r²SCAN run on Cs26Al2P6Te7 (space group P-3) finished: average volume per atom = 47.6 Å3/atom
r²SCAN+U run on Mo2O5 (molybdenum(V) oxide) (space group Pnna) finished: average volume per atom = 19.5 Å3/atom
r²SCAN+rVV10 run on Na2BaIn4Bi2Sb2 (space group R-3m) finished: average volume per atom = 34.0 Å3/atom
r²SCAN run on RuIrSn6 (space group C2221) finished: average volume per atom = 21.9 Å3/atom
r²SCAN run on alpha-Na2PtO3 finished: average volume per atom = 11.2 Å3/atom [observed: volume = 11.23 Å³/atom (diffraction)]
r²SCAN run on Sn3Si (space group P-1) finished: average volume per atom = 31.3 Å3/atom
r²SCAN run on GaMo3N5 (space group P1) finished: average volume per atom = 10.4 Å3/atom
r²SCAN+U run on Fe2VO4F (space group I41/amd) finished: average volume per atom = 13.0 Å3/atom
r²SCAN+rVV10 run on Bi2Mg8Te5 (space group P3m1) finished: average volume per atom = 31.8 Å3/atom
r²SCAN+U run on Pt2CrTiO6 (space group P-1) finished: average volume per atom = 10.8 Å3/atom
r²SCAN run on Ga4Ge3 (space group P63/m) finished: average volume per atom = 27.3 Å3/atom
r²SCAN+rVV10 run on InAlNbTe5 (space group P2) finished: average volume per atom = 33.4 Å3/atom
r²SCAN run on La2O3 (lanthana) (space group Pbcn) finished: average volume per atom = 17.2 Å3/atom [observed: La2O3 (Ia-3): volume = 18.62 Å³/atom (diffraction)]
r²SCAN run on La3Hf4N3 (space group P-3) finished: average volume per atom = 20.4 Å3/atom
r²SCAN run on HfAl3Si (space group Cmcm) finished: average volume per atom = 17.4 Å3/atom
r²SCAN run on ZrVGe2 (space group P4/nmm) finished: average volume per atom = 17.0 Å3/atom
r²SCAN run on GdSc3O6 (space group Pnma) finished: average volume per atom = 12.3 Å3/atom
r²SCAN run on TaW2N5 (space group P31m) finished: average volume per atom = 10.6 Å3/atom
r²SCAN+rVV10 run on NbNi3P3 (space group Pmmn) finished: average volume per atom = 13.3 Å3/atom
r²SCAN run on ScAl2N3 (space group Pmn21) finished: average volume per atom = 10.8 Å3/atom
r²SCAN+rVV10 run on Ca3Al2As4 (space group C2/m) finished: average volume per atom = 23.7 Å3/atom
r²SCAN+rVV10 run on MgSc2WTe6 (space group P1) finished: average volume per atom = 28.8 Å3/atom
r²SCAN run on GdSbO3 (space group P21/m) finished: average volume per atom = 15.8 Å3/atom
r²SCAN+rVV10 run on GaSnNO4 (space group Pmn21) finished: average volume per atom = 12.4 Å3/atom